Calculated properties

A vanadium atom occupying a Zr lattice site (site 3 of 3) in C5 Ta1 W1 Zr3 [R3m, rhombohedral] (site fraction 1/12) was studied in DFT (PBEsol), where its density of states within about 0.4 eV of the Fermi level equals 0.254 states/eV per atom.
A (010)-cut slab of In3 Ir1 Rh2 (slab thickness ca. 13 Å, Miller indices {110} in the underlying cubic lattice, Zn substitution at the outermost In positions) was studied in r2SCAN meta-GGA, where its work function equals 4.73 eV.
Within DFT-LDA, Se substituting for Cl in CsO3Cl [R3m] (1 in 7) is found to have a computed widest gap near the Fermi level of 4.397 eV and a computed gap between filled and empty levels of 0.489 eV.
Within HSE06 hybrid DFT, C substituting for Ge (site 2 of 4) in SnSi2Ge3 [P-4m2] (1 in 12) (remark: doubtful: it includes the strain energy of another functional's geometry) is found to have a substitution energy of 2.10 eV.
An Al atom occupying a Zn lattice site (site 1 of 2) in Ag6 Sr1 Zn6 [C2/m, monoclinic] (site fraction 1/12) was studied in HSE06 hybrid DFT, where its substitution energy equals -0.05 eV.
Cr1 Li1 Na1 Se4 Ti1 [P2/m, monoclinic] was studied in MS0, where its net magnetic moment equals 0.50 μB per atom.
Ba2Sn2S5O [I4/mmm] was studied in HSE06 hybrid DFT (remark: doubtful), where its density of states within about 0.4 eV of the Fermi level equals 0.285 states/eV per atom.
Within r2SCAN meta-GGA, Si substituting for As in SrPd2SnAs [Cmme] (1 in 6) is found to have a substitution energy of 0.33 eV.
Within r2SCAN meta-GGA, Bi1 Lu1 O3 [Pnma, orthorhombic] is found to have a volume of 14.4 Å³ per atom.
Within DFT (PBEsol), Ag1 Ba1 Fe1 Na1 O8 V2 [P3m1, trigonal] is found to have a volume of 12.6 Å³ per atom.
Within DFT (PBEsol), Cu2 In2 Mg3 [P2/m, monoclinic] is found to have a lattice constant a of 3.150 Å, a lattice constant b of 3.095 Å, a lattice constant c of 13.43 Å, a density of 5.485 g/cm³, a mean distance to the nearest neighbour of 2.805 Å and a mean distance from Mg to its 4 nearest neighbours of 2.708 Å.
Within r2SCAN meta-GGA, ordered Sn0.25Ge0.75 [Cmcm, orthorhombic] is found to have a volume of 25.8 Å³ per atom.
The (110) surface of TiHg [P4/mmm] (12.7 Å film) was studied in DFT (PBEsol) (remark: doubtful), where its surface energy equals 1.41 J/m².
A Ta atom occupying a Mo lattice site (site 2 of 3) in Mo3 S5 Se1 [P3m1, trigonal] (site fraction 1/12) was studied in HSE06 hybrid DFT (remark: doubtful: it includes the strain energy of another functional's geometry), where its substitution energy equals -0.53 eV.
Within HLE16, a sheet of 16H polytype of CdI2 [P63mc] (2 layers) is found to have an electron affinity of 4.77 eV.
Within r2SCAN meta-GGA, a neutral As vacancy (site 5 of 5) in As5 Ga4 In2 P1 [Cm, monoclinic] (supercell of 36 atoms) is found to have a mean outward shift of the defect site's first shell of neighbours of -0.215 Å and a largest shift of a host atom of 0.696 Å.
a (101)-oriented In1 Sb1 surface [P42/mnm, tetragonal] (film 12.0 angstroms in thickness) was studied in GAM, where its computed band gap equals 0.72 eV. Experimentally, bulk In1 Sb1 (F-43m) has a band gap of 0.16 eV.
A neutral Cd-on-Mg antisite defect (site 2 of 2) in ordered Mg0.25Cd0.125Zn0.625O [P3m1, trigonal] (48-atom supercell, elemental reference states) was studied in HSE06 hybrid DFT, where its formation energy equals 3.53 eV.
A neutral La vacancy (8-fold site) in Bi5 La8 Si1 [I-4, tetragonal] (28-atom supercell, elemental reference states) was studied in DFT (PBEsol), where its formation energy equals 2.08 eV.
Within r²SCAN+D3(BJ)-ATM, a Ge atom occupying an As lattice site in As3 C1 S3 Sc8 [R-3m, rhombohedral] (site fraction 1/6) (remark: doubtful: it includes the strain energy of another functional's geometry) is found to have a substitution energy of 1.50 eV.
a (110)-oriented Nb1 Ta1 Ti3 surface [C2/m, monoclinic] (film 12.8 angstroms in thickness) was studied in r²SCAN+D3(BJ)-ATM, where its work function equals 3.60 eV.
Within r2SCAN meta-GGA, the (11-20) surface of PtNiF2 [R-3m] (7.0 Å film) is found to have a largest spin moment on one atom of 1.735 μB.
Ni1 Rh1 Ru4 [P3m1, trigonal] was studied in r²SCAN+rVV10, where its density of states within about 0.2 eV of the Fermi level equals 0.984 states/eV per atom.
a (110)-oriented Fe1 Ta5 surface [P4/mmm, tetragonal] (film 6.7 angstroms in thickness) was studied in vdW-DF-cx, where its net magnetic moment equals 0.06 μB per atom.